compound, space group, system, functional, remark, result, expt.
Cd2Sn2SSe3, P3m1, -, HSE06, -, atomic volume 31.9 Å3/atom, -
Ba2ZrMnO6, Fm-3m, -, PET-OMat-S (machine-learned potential), not the ground state, longitudinal wave velocity of the polycrystalline aggregate 6.620 km s⁻¹; transverse elastic wave velocity in the polycrystal 3.931 km s⁻¹; θ_D from the mean sound velocity 542.5 K, -
chalcopyrite magnesium silicon arsenide, "I-42d, no. 122", -, PET-OMAD-S (machine-learned potential), -, atomic volume 23.4 Å3/atom, -
tetragonal Hf4RuCo, "I422, no. 97", -, HSE06, -, C33 258.8 GPa; C44 35.59 GPa; Poisson's ratio (Voigt–Reuss–Hill average) 0.365, -
NbRu2Mn, Fm-3m, -, HSE06, -, calculated band gap E_g 0.00 eV, -
rhombohedral K2PbGeBr6, "R3, no. 146", -, r2SCAN, -, atomic volume 36.3 Å3/atom, -
Cd5ZnSe3Te3, P3m1, -, PBEsol, -, G_H 15.20 GPa; VRH Young's modulus 41.17 GPa; C11 67.98 GPa; C12 38.04 GPa; C13 32.42 GPa, -
orthorhombic Mg2HfO4, "Pbam, no. 55", -, PBEsol, without LO-TO splitting, maximum zone-center phonon frequency (no LO-TO splitting) 717 1/cm, -
Pd5Pb, R32, -, r2SCAN, without LO-TO splitting, maximum zone-center phonon frequency (no LO-TO splitting) 187 1/cm, -
tetragonal LaZnSn2, "P4/nmm, no. 129", with the lattice vectors of YZnSn2, r2SCAN, -, average DOS within approximately ±0.2 eV of the Fermi level 0.358 states/eV per atom, -
rhombohedral As2S2Te, "R3m, no. 160", with the lattice vectors of Sb2S2Te, r2SCAN+rVV10, -, mean nearest-neighbour (NN) spacing 2.731 Å; average distance from the As site to its 6 nearest neighbors 2.761 Å, -
hexagonal tungsten tetraboride (WB4), "P6_3/mmc, no. 194", -, TM, -, atomic volume 8.2 Å3/atom, -
orthorhombic B2NP, "Pmc2_1, no. 26", -, r2SCAN, -, formation energy per atom -0.43 eV/atom, -
LaRhSi3, I4mm, -, r2SCAN, without LO-TO splitting, maximum zone-center phonon frequency (no LO-TO splitting) 360 1/cm, -
trigonal ZnHfN2, "P3m1, no. 156", under an applied pressure of 10 GPa, PBEsol, -, atomic volume 11.4 Å3/atom, -
orthorhombic CdZnTe2, "Pmc2_1, no. 26", under +4.5% shear between [100] and [001], OFR2, -, calculated minimum direct band gap 1.128 eV, -
trigonal Sc2InY3N6, "P-3m1, no. 164", -, PET-OMAD-S+D3(BJ) (machine-learned potential), without LO-TO splitting, maximum zone-center phonon frequency (no LO-TO splitting) 614 1/cm, -
tetragonal YScSb, "P4/nmm, no. 129", -, PBEsol, without LO-TO splitting, maximum zone-center phonon frequency (no LO-TO splitting) 256 1/cm, -
AcRhH6, R-3m, -2% biaxial strain in the (0001) plane, HSE06, -, lowest zone-centre optic mode frequency (negative when imaginary) 89.75 1/cm, -
cubic ZrNiCu4, "F-43m, no. 216", -, AM05, -, formation energy per atom -0.17 eV/atom, -
tetragonal Hf2ZnNi3Al2, "P-4m2, no. 115", -, HISS+SOC, -, calculated band gap E_g 0.00 eV, -
Lu2N, P-3m1, on the lattice of Y2N, PBEsol, -, basal-plane ρλ 12.29 10⁻¹⁶ Ω m²; product of resistivity and electron mean free path along the c direction 18.63 10⁻¹⁶ Ω m², -
tetragonal Zr2RuIn, "P4/mmm, no. 123", -, r2SCAN, doubtful, mean magnitude of the group velocity on the Fermi surface 2.896 10⁵ m/s, -
orthorhombic Pt3Cu2Ge, "Cmmm, no. 65", -, HSEsol, -, atomic volume 13.6 Å3/atom, -
rhombohedral B7As2Sb5, "R3m, no. 160", -, r2SCAN, -, electron band mass 0.30 m_e, -
In4Al2NSb5, Pm, -, r2SCAN, -, atomic volume 29.3 Å3/atom, -
rhombohedral GeTiO3, "R-3, no. 148", -, HSE06, doubtful: it relaxed to a cell whose proportions differ from the given one's by over 8%, atomic volume 15.7 Å3/atom, -
cubic K3WS4, "I-43m, no. 217", -, LDA, -, atomic volume 25.5 Å3/atom, -
monoclinic Al4HfZrN4, "P2/m, no. 10", -, HSE06+D3(BJ), "doubtful: differences from other cells or methods may come from unequal k-meshes, smearings or other settings", ω_max(Γ) of the simulation cell 665.0 1/cm, -
MnP-type palladium monosilicide, "Pnma, no. 62", -2.4% (100) biaxial strain, r2SCAN, -, lowest zone-centre optic mode frequency (negative when imaginary) 90.42 1/cm, -
rhombohedral SnB2TiS6, "R-3, no. 148", +0.5% (0001) biaxial strain, PET-OMat-S (machine-learned potential), -, ΔE vs. the undeformed cell 0.307 meV per atom; mean in-plane normal stress in the tension-positive convention 0.505 GPa, -
tetragonal RuGa2, "I4/mmm, no. 139", -, GAM, -, formation energy per atom -0.66 eV/atom, "RuGa2 (Fddd): formation enthalpy -123 kJ/mol (give or take 0.017, by direct synthesis calorimetry)"